First-principles data

Within HSE06, ZnSnO2 (space group P4/nmm) is found to have a calculated band-gap energy of 2.0 eV.
Within PBE, SnSi3CGe3 (space group Cm) is found to have a calculated band-gap energy of 0.2 eV.
La2TaAsO8 (space group Cm) ((001) in-plane biaxial strain of -1%) was studied in PBEsol, where its calculated band-gap energy equals 2.2 eV.
In2AlP3 (space group P3m1) (-0.8% uniaxial strain parallel to [0001]) was studied in GLLB-SC, where its calculated band-gap energy equals 2.2 eV.
ordered PbS0.125Se0.875 (space group Pmmm) was studied in r2SCAN+rVV10, where its calculated band-gap energy equals 0.5 eV.
WSeO6 (space group P4mm) was studied in LDA, where its calculated band-gap energy equals 0.0 eV.
When LaAl2 (Fd-3m) at ambient pressure is measured, the band gap is 0 eV (a metal, no gap). Within r2SCAN, cubic Laves phase LaAl2 (space group Fd-3m) (at a pressure of 1.5 GPa) is found to have a calculated band-gap energy of 0.0 eV.
Within r2SCAN, HfSnO4 (space group Pmma) ((100) in-plane biaxial strain of -3%) is found to have a calculated band-gap energy of 3.8 eV.